Q: What does r2SCAN give for intermetallic LaPd4Au (Cmmm, No. 65) (remark: metallic, and in good metals electrons carry most of the heat)?
A: The ratio of bulk modulus to shear modulus is 2.90, the longitudinal sound velocity is 4.23 km s⁻¹, the S-wave velocity V_S is 2.06 km s⁻¹, the v_m is 2.31 km s⁻¹, the Debye temp. is 258 K and the minimum phonon thermal conductivity is 0.65 W/m-K.

Task: estimate the r²SCAN+rVV10 result for Na6BaI8 (Fm-3m).
Answer: V_zz(Na) -0.105 ×10²¹ V/m², Na-site field-gradient asymmetry parameter 0.79, absolute value of the nuclear quadrupole coupling constant of sodium 0.265 MHz, highest Na NQR frequency 0.146 MHz and V_zz(Ba) 0.00 ×10²¹ V/m²

Task: estimate the r2SCAN result for beta-zinc diphosphide (P2_1/c, No. 14).
Answer: density-of-states mass of conduction electrons 0.51 m₀, effective density of states for electrons at T = 300 K 9e+18 per cm³, energy separation between the two lowest conduction bands 0.16 eV, hole effective mass m_p* 0.43 m₀, m_dh* 1.2 m₀ and N_v at 300 K 3.4e+19 per cm³
When ZnP2 (P21/c) is measured, the hole mass is 4.27 m_e (along a, exciton reflectivity and transmission spectra).

Q: What does r2SCAN give for LaAu3Si (lanthanum gold silicide) (I4mm, No. 107)?
A: The average volume of lanthanum atoms by Bader partitioning is 21.6 Å³, the average volume of gold atoms by Bader partitioning is 23.5 Å³ and the average volume of silicon atoms by Bader partitioning is 12.6 Å³.

Q: What does r2SCAN give for intermetallic La4PdZn3 (P4/mmm, No. 123)?
A: The number of 5d electrons per lanthanum atom in filled states is 2.5, the centroid of the occupied La 5d PDOS (E_F = 0) is -1.67 eV, the number of 4f electrons per lanthanum atom in filled states is 0.2, the centroid of the occupied La 4f PDOS (E_F = 0) is -1.20 eV, the number of 4d electrons per palladium atom in filled states is 9.2 and the centroid of the occupied Pd 4d PDOS (E_F = 0) is -3.14 eV.

Q: What does r2SCAN give for Ti2PdSn (P4/mmm)?
A: The bandwidth of hyperbolic dispersion is 0.00 eV and the average interband ε₂ between 800 and 2500 nm is 32.

Task: estimate the r²SCAN+U result for Tl3UCl7 (P1).
Answer: density-of-states mass of conduction electrons 11 m₀, effective density of states for electrons at T = 300 K 8.7e+20 per cm³, energy of the next same-spin conduction band above the lowest conduction band 0.18 eV, energy separation to the opposite-spin conduction band minimum 1.04 eV, hole effective mass m_p* 4.5 m₀ and m_dh* 2.4 m₀

Q: What does r²SCAN+rVV10 give for Tl2SnCl4F2 (C2/m, No. 12)?
A: The conduction-band effective mass is 0.83 m₀.

Q: What does HSE06 give for Ba2PdO2F2 (I4/mmm, No. 139)?
A: The N_v at 300 K is 5.2e+20 per cm³.

Q: What does r2SCAN give for intermetallic LaScPt2Ga2 (P-3m1, No. 164)?
A: The number of 5d electrons per platinum atom in filled states is 8.9, the centroid of the occupied Pt 5d PDOS (E_F = 0) is -3.54 eV, the number of 4s electrons per gallium atom in filled states is 1.2, the centroid of the occupied Ga 4s PDOS (E_F = 0) is -6.67 eV, the number of 4p electrons per gallium atom in filled states is 2.3 and the centroid of the occupied Ga 4p PDOS (E_F = 0) is -2.76 eV.

Q: What does r2SCAN give for NiAs-type manganese monoantimonide (P6_3/mmc, No. 194)?
A: The bandwidth of hyperbolic dispersion is 0.00 eV and the average interband ε₂ between 800 and 2500 nm is 36.

Task: estimate the HSE06 result for CsRb3K2As2 (cesium rubidium potassium arsenide) (P3m1, No. 156).
Answer: computed direct gap E_g^dir 0.72 eV and computed fundamental gap including spin–orbit effects 0.55 eV

Task: estimate the r²SCAN shifted to the HSE06 gap result for Hf2ZrNi4Bi2Sb2 (I-42m, No. 121).
Answer: computed absorption onset energy minus bandgap 0.44 eV, optical absorption edge at 10 μm⁻¹ (direct transitions only) 1.62 eV, absorption coefficient at 589 nm from direct transitions 42 per μm and maximum theoretical PV efficiency for a 0.5-micrometer-thick absorber (direct absorption only) 17.9 %

Task: estimate the r2SCAN result for La2Ir2Ga (C2/c).
Answer: (ρλ)_max (worst transport axis) 37.0 ×10⁻¹⁶ Ω m²

Task: estimate the r2SCAN result for Sc5CoZn4 (P4/mmm).
Answer: imaginary part of the interband dielectric function at 3 eV 12 and imaginary part of the interband dielectric function at 5 eV 7.7

Task: estimate the r2SCAN result for intermetallic ScRu3Ga4 (Pmma, No. 51).
Answer: imaginary part of the interband dielectric function at 3 eV 11 and imaginary part of the interband dielectric function at 5 eV 11